Benchmark for TaN (P-62m)

Resistivity at 300 K: calculated: PBEsol 10.69 μΩ cm; PBEsol with spin–orbit coupling 12 μΩ cm; r2SCAN 11.28 μΩ cm; the Boltzmann equation for a metal (on r²SCAN's electron-phonon coupling, with PBEsol's spin-orbit correction) 12.14 μΩ cm | measured: 128 μΩ cm (ε)
Density: calculated: r2SCAN 14.25 g/cm³; PBE 14.03 g/cm³; PBEsol 14.4 g/cm³; revTPSS 14.3 g/cm³; LDA 14.71 g/cm³; r²SCAN+rVV10 14.34 g/cm³ | measured: 14.1 g/cm³ (hexagonal, directly measured, not X-ray density); 13800 kg/m³, or 13.8 g/cm³ (ε, hexagonal); 14.36 g/cm³ (hexagonal, theoretical (X-ray) density); 14.3 g/cm³ (ε, hexagonal)
Bulk modulus: calculated: PBE 307 GPa; PBEsol 326.5 GPa; r2SCAN 327 GPa; the RPA on the bulk modulus (on r²SCAN's orbitals) 328 GPa; PET-MAD-S 1.6 (machine-learned potential) 277.1 GPa; LDA 345.7 GPa; PET-OMat-S (machine-learned potential) 308.2 GPa; r²SCAN+rVV10 333 GPa | measured: 288 GPa (powder, synchrotron X-ray diffraction in a diamond anvil cell)